UPd2Al3 in P6/mmm
functional: r2SCAN-L
remark: not the ground state
DOS within ~0.2 eV of EF: 0.618 states/eV per atom
spin polarisation in the vicinity of the Fermi level: 36.20 %
maximum site-projected spin moment: 2.489 Bohr magnetons
experiment: ordered moment 0.85 μB (hexagonal, for U)

LaCaSe2 in #123
functional: PBEsol
DOS within ~0.2 eV of EF: 0.343 states/eV per atom
average Fermi velocity: 7.025 10⁵ m/s
G_VRH: 36.34 GPa
isotropic Young's modulus in the Voigt–Reuss–Hill (VRH) scheme: 91.99 GPa
c11: 111.8 GPa
c12: 67.65 GPa

Sr2Ni3 in P-3m1
functional: PBEsol
unit-cell edge length a: 4.048 angstrom
c lattice constant: 8.545 angstrom
ρ: 4.811 g/cc
mean nearest-neighbor separation: 2.506 angstrom

Sc4GeTe3 in #65, P2/m order
functional: r2SCAN
volume: 25 Å³/atom

rock-salt InP in Fm-3m, +2.4% uniaxial strain along [110]
functional: GAM
remark: doubtful
E_strained − E_unstrained: 3.779 meV per atom

iridium diboride (IrB2) in #59, at 10 GPa
functional: r2SCAN
volume: 9 Å³/atom

Sc3Ga2Al2N7 in R3m, -1.2% uniaxial strain along [11-20]
functional: r2SCAN
calculated energy band gap: 1.1 eV

UAsTe in #129
functional: PET-OMat-S (machine-learned potential)
G_VRH: 33.82 GPa
isotropic Young's modulus in the Voigt–Reuss–Hill (VRH) scheme: 86.97 GPa
c11: 103.5 GPa
c12: 56.96 GPa
c13: 51.99 GPa
c33: 84.57 GPa